Formula  Space group  Case  Functional  Remark  Result  lab value
NaCrSi2O6  C2/c  -  PBE0  -  lattice parameter a 9.600 Å; lattice constant b 8.717 Å; cell parameter along the c axis 5.287 Å; unit cell parameter beta 107.85 deg  a = 9.579, b = 8.722, c = 5.267 Å (single crystal, 297 K, single-crystal X-ray diffraction, on the paper's own axes)
benitoite (BaTiSi3O9)  -  -  GGA-PBE  -  calculated band gap 3.16 eV  -
antifluorite dimagnesium stannide  Fm-3m, No. 225  -  BEEF-vdW  -  formation energy from the elements -0.15 eV per atom  formation enthalpy -76.57 kJ/mol
Ru3Sn7  Im-3m, No. 229  -  HSE06+D3  -  volume per atom 19.5 Å³ per atom  volume 20.46 Å³/atom (293 K, diffraction)
BiMn2O5  Pbam  -  GGA-PBE  -  formation energy from the elements -1.59 eV per atom  -
C14 HfAl2  P63/mmc, No. 194  -  r²SCAN  -  lattice parameter a 5.232 Å; cell parameter along the c axis 8.645 Å  a = 5.25, c = 8.68 Å
alpha-Bi2O2(SeO3)  Aem2, No. 39  -  r2SCAN+rVV10  -  volume per atom 15.7 Å³ per atom  volume 15.91 Å³/atom (293 K, diffraction)
c-boron nitride  -  -  optB86b-vdW  without LO-TO splitting  highest-frequency Γ mode without LO–TO splitting 1031 cm⁻¹  highest zone-centre phonon 1056 cm⁻¹ (zinc blende (cubic), Raman scattering)
hexagonal Laves phase YOs2  -  -  HSE06  -  magnetic moment per atom 0.10 μ_B/atom  -
uranium tetraboride  P4/mbm, No. 127  -  AM05  -  magnetic moment per atom 0.00 μ_B/atom  -
face-centered cubic palladium  -  -  rVV10  -  μ_spin(Pd) 0.38 μB  -
SrCd2Sb2  P-3m1  on the r2SCAN+rVV10 structure  PBE0  -  calculated band gap 1.21 eV  -
hambergite (Be2(BO3)(OH))  -  -  revPBE  of the electrons alone, at long wavelengths  index of refraction (n) 1.60; birefringence 0.0819  refractive index 1.59 (hambergite, at 589 nm, mean refractive index), size of the birefringence 0.072 (hambergite, single crystal, at 589 nm)
Ba2YbTaO6  Fm-3m  -  r2SCANh  -  magnetic moment per atom 0.10 μ_B/atom  -
stannite-type copper cobalt tin sulphide  -  -  r2SCAN+D3  without LO-TO splitting  highest-frequency Γ mode without LO–TO splitting 352 cm⁻¹  -
beryllonite (sodium beryllium phosphate)  -  -  r2SCANh  of the electrons alone, at long wavelengths  index of refraction (n) 1.55; birefringence 0.00955  refractive index 1.558 (beryllonite, at 589 nm, monoclinic mineral), size of the birefringence 0.009 (beryllonite, single crystal, at 589 nm)
potassium enneahydridorhenate  P-62m, No. 189  -  vdW-DF3-opt2  -  calculated band gap 4.99 eV  -
Ba2TbNbO6  I4/m  -  HSE06  4f levels left out  calculated minimum direct energy gap 4.65 eV  -
matlockite-type bismuthyl iodide  -  geometry from r2SCAN plus rVV10 nonlocal correlation  HSE06  -  calculated minimum direct energy gap 2.63 eV  smallest direct gap 1.94 eV (298 K, optical absorption)
cubic Laves phase cerium dialuminide  -  -  vdW-DF2  -  formation energy from the elements -0.50 eV per atom  formation enthalpy -39 kcal/mol, or -0.564 eV/atom (298 K)
α-lithium iridate  -  -  HSE06  -  maximum Gamma-point phonon wavenumber with the LO-TO correction 679 cm⁻¹  -
CsCl-type LuPd  Pm-3m, No. 221  -  PBE+D3  -  magnetic moment per atom 0.00 μ_B/atom  -
half-Heusler HoNiSb  -  r²SCAN-relaxed geometry  B3LYP  4f levels left out  calculated minimum direct energy gap 1.92 eV  -
CrB-type NbB  Cmcm  -  GGA-PBEsol  -  formation energy from the elements -0.84 eV per atom  -
B20 cobalt monosilicide  -  -  PET-OMATPES (a learned potential that was trained on r2SCAN), at its own relaxed structure and not DFT's  -  formation energy from the elements -0.49 eV per atom  formation enthalpy -100 kJ/mol (298 K)
SmRh2  Fd-3m, No. 227  -  optB86b-vdW  4f moments left out  magnetic moment per atom 0.00 μ_B/atom  saturation moment per atom 0.177 μB (cubic Laves)
B2 HfRu  -  -  LAK  -  lattice parameter a 3.272 Å  a = 3.225 Å (diffraction)
Cs2SnP2Se6  P21/c, No. 14  -  HSEsol  -  lattice parameter a 10.073 Å; lattice constant b 12.828 Å; cell parameter along the c axis 11.282 Å; unit cell parameter beta 94.52 deg  -
Na2Ga2GeS6  Fdd2, No. 43  -  vdW-DF2  -  volume per atom 25.4 Å³ per atom  volume 23.31 Å³/atom (293 K, diffraction)
ulexite (NaCaB5O6(OH)6·5H2O)  -  -  revPBE+D3  -  formation energy from the elements -1.59 eV per atom  -
hexagonal cadmium(II) selenide  -  -  vdW-DF2  -  formation energy from the elements -0.61 eV per atom  formation enthalpy -136 kJ/mol (hexagonal)
yellow-phase CsSnI3  Pnma  -  BLYP  -  volume per atom 53.0 Å³ per atom  volume 43.59 Å³/atom (300 K, diffraction)